First-principles data

1. trigonal RbAg2SbS4 in #154: r²SCAN+rVV10, corrected for spin-orbit coupling E_form -0.48 eV atom⁻¹
2. BaTm2ZnO5 in Pnma: r²SCAN+D3 (remark: of the electrons alone, at long wavelengths) refractive index (RI) 2.05, Δn 0.0173
3. orthorhombic aluminum tungstate (Al2W3O12) in #60: DFT (r2SCAN) binding energy per atom relative to free atoms 6.43 eV atom⁻¹
4. Cs2CuCl4 in Pnma: r²SCAN+rVV10 orientation-averaged shear modulus G 6.25 GPa, orientation-averaged Young's modulus 16.7 GPa, polycrystalline Poisson's ratio ν 0.334, elastic modulus C11 30.3 GPa, elastic modulus C12 7.8 GPa, elastic modulus C13 12.7 GPa
5. γ-germanium nitride: HSEsol cell volume per atom 9.6 A^3/atom
6. Pb7Bi4Se13 in C2/m: optB88-vdW E_form -0.50 eV atom⁻¹
7. Ruddlesden-Popper Ba3Zr2S7 in #136, on the r2SCAN+rVV10 structure: an optimally tuned hybrid with spin-orbit coupling theoretical E_gap 1.92 eV; vs expt.: band gap 1.28 eV (single crystal, 295 K, photoluminescence peak)
8. FeSi-type PtAl: PET-MAD (a learned potential that was trained on r²SCAN), at its own relaxed structure and not DFT's E_form -1.11 eV atom⁻¹; vs expt.: formation enthalpy -199.9 kJ/mol, or -1.036 eV/atom (quoted from the de Boer and Pretorius compilations)
9. rock-salt thulium arsenide in #225: DFT (r2SCAN) cell volume per atom 23.4 A^3/atom; vs expt.: volume 23.28 Å³/atom (diffraction)
10. filled skutterudite CaFe4Sb12: HSEsol cell parameter a 9.130 Å; vs expt.: a = 9.162 Å (filled skutterudite)
11. cubic barium zirconate in #221, on the r2SCAN structure: hybrid DFT (HSE06) theoretical smallest direct band-gap energy E_g,dir 4.97 eV; vs expt.: smallest direct gap 4.89 eV (cubic perovskite, UV-visible transmittance)
12. nickel orthoborate kotoite: hybrid DFT (HSE06) E_form -1.97 eV atom⁻¹
13. BaTi5O11 in P21/c: revPBE (remark: of the electrons alone, at long wavelengths) refractive index (RI) 2.40, Δn 0.0605
14. CuHg(SeO3)2 in P21/c: PBE+D3 theoretical E_gap 0.91 eV
15. tetragonal CeCu2Si2 (cerium copper silicide) in #139: BLYP E_form -0.46 eV atom⁻¹
16. dolomite CaMg(CO3)2 in R-3: hybrid DFT (HSE06) bulk modulus B 95 GPa; vs expt.: bulk modulus 94.9 GPa (dolomite, isotropic polycrystal average)
17. matlockite-type SrClF in P4/nmm: PBE0 orientation-averaged shear modulus G 25.2 GPa, orientation-averaged Young's modulus 64.8 GPa, polycrystalline Poisson's ratio ν 0.286, elastic modulus C11 88.7 GPa, elastic modulus C12 26.2 GPa, elastic modulus C13 39.0 GPa; vs expt.: C11 93.8 GPa (ultrasonic and Brillouin scattering), C12 29.6 GPa (ultrasonic and Brillouin scattering)
18. hexagonal EuIn2As2 (europium indium arsenide) in #194: RPBE Eu spin moment 6.83 μ_B
19. BiCu3S3 in P212121: PBEsol, harmonic, on the crystal relaxed again in that (remark: relaxed again to a volume 9% smaller than its ground state's) maximum Gamma-point phonon wavenumber with the LO-TO correction 357 cm^-1
20. RbBi2 in Fd-3m: MS2 cell parameter a 9.494 Å; vs expt.: a = 9.609 Å (C15)
21. Mo2BC in Cmcm: revPBE cell volume per atom 10.5 A^3/atom
22. lanthanum hafnate pyrochlore: optB86b-vdW cell volume per atom 14.2 A^3/atom
23. cubic boron antimonide: hybrid DFT (HSE06) theoretical E_gap 1.23 eV
24. rock-salt lithium bromide: HSEsol static k value 13.2; vs expt.: static permittivity 13.2 (NaCl type, infrared reflectivity oscillator fit)
25. CrB-type PrNi: OFR2 cell parameter a 3.833 Å, b 10.601 Å, lattice parameter c 4.255 Å; vs expt.: a = 3.831, b = 10.543, c = 4.369 Å (diffraction, on the paper's own axes)
26. β-strontium cyanamide: DFT-LDA cell parameter a 3.878 Å, lattice parameter c 14.957 Å; vs expt.: a = 3.973, c = 15.028 Å (293 K, diffraction)
27. orthorhombic AgCd2GaS4 (silver cadmium gallium sulfide) in #31: DFT (PBEsol) cell parameter a 8.065 Å, b 6.882 Å, lattice parameter c 6.575 Å; vs expt.: a = 8.139, b = 6.939, c = 6.601 Å (on the paper's own axes)
28. ZrMo2 Laves phase: r²SCAN+rVV10 net magnetic moment μ 0.00 μ_B/atom
29. titanium tin carbide MAX phase: vdW-DF3-opt2 bulk modulus B 143 GPa; vs expt.: bulk modulus 152 GPa (211 MAX phase, hexagonal, powder, 300 K, high-pressure synchrotron XRD in DAC)
30. monoclinic potassium disilicate (K2Si2O5) in #9: r²SCAN+D3 E_form -2.77 eV atom⁻¹; vs expt.: formation enthalpy -2508.7 kJ/mol (monoclinic, 298 K)
31. rock-salt europium telluride: AM05 (remark: without LO-TO splitting) top zone-centre optical mode 120 cm^-1; vs expt.: EuTe (Fm-3m): highest zone-centre phonon 110 cm⁻¹ (at 5 K, by far-infrared transmission, on a film)
32. orthorhombic YNiC2 (yttrium nickel carbide) in #38: optB86b-vdW E_form -0.43 eV atom⁻¹